First-principles data

Within HSE03, L21 FeCo2Ga is found to have a volume per atom of 12 Å³/atom. When it is measured, the volume is 11.80 Å³/atom (diffraction).
Ta3S2 (I4/mmm) was studied in WC, where its density of states N(E) averaged over approximately EF ± 0.2 eV equals 0.457 states/eV per atom.
Cs2Nb2TeSSe4 (P1) was studied in PBEsol, where its density of states N(E) averaged over approximately EF ± 0.2 eV equals 0.294 states/eV per atom.
BeCd2Te3 (P3m1) was studied in r2SCAN, where its softest optical mode frequency at q = 0 (negative if unstable) equals 20.83 cm-1, its ε∞ (isotropic average) equals 7.332 and its long-wavelength index of refraction (isotropic average) equals 2.708.
tetragonal PdCo8 (I4/mmm) was studied in PET-OMat-S (machine-learned potential), where its bulk modulus equals 173 GPa.
Within r2SCAN, Nb2TiSiC4 (P3m1) (+2.4% uniaxial strain along [11-20]) is found to have a unit cell dimension a of 3.351 Å, a cell length c of 10.55 Å, a density of 4.953 g cm⁻³, a mean NN distance of 1.994 Å, a shortest Nb nearest-neighbour distance of 2.057 Å and a longest Nb–neighbour distance in the first coordination sphere of 2.099 Å.
Within PBEsol, tetragonal WNi2Au (P4/mmm) is found to have a direction-averaged ρλ of 8.510 10⁻¹⁶ Ω m², a basal-plane resistivity scaling figure of merit (ρ0λ) of 7.764 10⁻¹⁶ Ω m², a ρ × λ parallel to the c axis of 10.53 10⁻¹⁶ Ω m², a Poisson's ratio (Hill) of 0.342, a longitudinal sound speed in the polycrystalline material of 4.681 km s⁻¹ and a transverse elastic wave velocity in the polycrystal of 2.294 km s⁻¹.
Within SevenNet-0 (machine-learned potential), monoclinic CaO2 (C2/c) is found to have a volume per atom of 13 Å³/atom.
orthorhombic Mg2Si3 (Pnnm) was studied in PET-OMat-S (machine-learned potential), where its softest optical mode frequency at q = 0 (negative if unstable) equals -122.5 cm-1.
triclinic In6Te3SeS2 (P1) was studied in SevenNet-l3i5+D3(BJ) (machine-learned potential), where its polycrystalline shear modulus in the Voigt-Reuss-Hill approximation equals 10.93 GPa, its Young's modulus (Voigt–Reuss–Hill average) equals 28.20 GPa, its Γ-point frequency of the computational cell's topmost phonon branch equals 240.1 cm-1, its formation energy referenced to the Cm phases of In2TeSe and In2TeS equals 0.245 meV per atom and its Poisson's ratio (Hill) equals 0.290.
Within HSE06, monoclinic Na2MoO2Se2 (C2/c) (remark: doubtful: it relaxed to a cell whose proportions differ from the given one's by over 8%) is found to have a volume per atom of 24 Å³/atom.
CuAl2-type Ta2Ni (I4/mcm) ((001) biaxial strain, ε = +1.5%) was studied in r2SCAN, where its unit cell dimension a equals 6.281 Å, its cell length c equals 4.793 Å, its density equals 14.77 g cm⁻³, its mean NN distance equals 2.565 Å, its shortest Ni nearest-neighbour distance equals 2.397 Å and its longest Ni–neighbour distance in the first coordination sphere equals 2.650 Å. When unstrained Ta2Ni (I4/mcm) is measured, a = 6.197, c = 4.86 Å (diffraction).